{"compound": "AgAlSnS4", "space_group": "I-4", "method": "DFT (LDA)", "elastic constant C13 [GPa]": 36.09, "elastic constant C33 [GPa]": 60.67, "elastic constant C44 [GPa]": 30.32, "Poisson's ratio (Hill average)": 0.286, "longitudinal speed of sound in a polycrystal [km/s]": 4.056, "transverse speed of sound in a polycrystal [km/s]": 2.219}
{"compound": "Ni2AuCd", "space_group": "P4/mmm", "method": "DFT-r2SCAN", "energy of formation [eV per atom]": 0.06}
{"compound": "reidite (zirconium silicate)", "space_group": "I41/a", "system": "at 5 GPa", "experimental value": "ZrSiO4 (I41/a) at ambient pressure: volume = 10.09 Å³/atom (diffraction)", "method": "rigid-ion Morse (force field)", "volume [Å³ per atom]": 9.8}
{"compound": "CsLuSTe", "space_group": "R3m", "system": "on the lattice of CsLaSTe", "method": "DFT-PBEsol", "remark": "without LO-TO splitting", "top optical phonon [cm⁻¹]": 184}
{"compound": "elpasolite Cs2LiYCl6", "space_group": "Fm-3m", "method": "DFT-r2SCAN", "energy of formation [eV per atom]": -2.46}
{"compound": "AlSb (aluminum antimonide)", "space_group": "P63/mmc", "system": "biaxial ε∥ = +1%, (0001) plane", "method": "DFT-PBEsol", "remark": "doubtful", "energy relative to the unstrained cell [meV/atom]": 1.276}
{"compound": "Ag3BiS4", "space_group": "I-42m", "method": "MS1", "density of states within about 0.2 eV of the Fermi level [states/eV per atom]": 0.415}
{"compound": "CsH2I", "space_group": "Pmmn", "method": "DFT-PBEsol", "remark": "doubtful", "hole mass (harmonic mean over directions) [m_e]": 1.512}